DFT results

rhombohedral samarium | RPBE | average volume per atom 35.5 Å^3/atom; vs measured: volume 33.12 Å³/atom (diffraction)
gadolinium monosilicide (No. 62) | PBE+D3 | average volume per atom 21.5 Å^3/atom; vs measured: volume 22.12 Å³/atom (diffraction)